DFT results

With DFT-LDA, we obtain for InGaS3 (Cmc21) a cell volume per atom of 21.4 Å³/atom.
Calculations on Ge2SiC (P-4m2) (P = 12 GPa) with r²SCAN yield an electronic DOS in a window of about ±0.2 eV centered on the Fermi energy of 0.040 states/eV per atom.
With rMS-RPBEl, we obtain for Hf2Zr2O (P-3m1) a cell volume per atom of 18.7 Å³/atom.
With DFT-LDA, we obtain for Pt4BP (P4/mmm) a formation energy per atom of -0.25 eV/atom.
With HSE, we obtain for Ba2LiAuAs2 (P-6m2) (under biaxial strain of +2% in the (10-10) plane, other dimensions fixed) a strain energy of 6.907 meV atom⁻¹ and an average in-plane stress (tensile positive) of 1.944 GPa.
With mBEEF, we obtain for In3AlAs2Sb2 (Cmm2) a cell volume per atom of 30.2 Å³/atom.
With MACE-MPA-0 (machine-learned potential), we obtain for TiNbCN (P4mm) a polycrystalline shear modulus in the Voigt-Reuss-Hill approximation of 152.7 GPa, an E_VRH of 389.1 GPa, an elastic stiffness c11 of 513.4 GPa, an elastic stiffness c12 of 260.6 GPa, an elastic stiffness c13 of 142.4 GPa and an elastic stiffness c33 of 483.3 GPa. When TiNbCN (alloy, Fm-3m) is measured, the Young's modulus is 460 GPa (sound velocity).
Calculations on AgHg2LuSe2S2 (Cm) with GGA-PBEsol yield a cell volume per atom of 26.2 Å³/atom.